{"formula": "rhombohedral ordered InP0.6As0.4", "sg": "R3m", "xc": "SevenNet-l3i5 (machine-learned potential)", "B0 [GPa]": 53}
{"formula": "monoclinic ZnV2O6", "sg": "C2", "case": "pressure: 10 GPa", "experiment": "ZnV2O6 (C2) at ambient pressure: volume = 11.07 Å³/atom (diffraction)", "xc": "PBEsol", "mean atomic volume [Å³ per atom]": 10.0}
{"formula": "orthorhombic ordered Zr0.5Ti0.5O2", "sg": "Cmmm", "case": "-1.5% strain applied along the [001] axis", "experiment": "unstrained Zr0.5Ti0.5O2 (alloy, Pbcn): band gap = 3.65 eV (diffuse reflectance at room temperature)", "xc": "GLLB-SC", "calculated band gap [eV]": 4.37}
{"formula": "InF3", "sg": "R-3c", "xc": "r2SCAN", "remark": "without LO-TO splitting", "top zone-centre optical mode [1/cm]": 593}
{"formula": "cubic Ru2TaSn", "sg": "Fm-3m", "xc": "MACE-MPA-0 (machine-learned potential)", "mean atomic volume [Å³ per atom]": 15.7}
{"formula": "tetragonal LuNi2B2C", "sg": "I4/mmm", "xc": "rev-vdW-DF2", "DOS near EF (about ±0.2 eV) [states/eV per atom]": 0.489}
{"formula": "trigonal TaWCN", "sg": "P3m1", "xc": "PBEsol", "formation energy from the elements [eV per atom]": -0.52}
{"formula": "trigonal MgGeN2", "sg": "P3m1", "experiment": "MgGeN2 (Pna21): band gap = 4.28 eV (film, optical transmittance)", "xc": "HSE06", "calculated band gap [eV]": 1.43}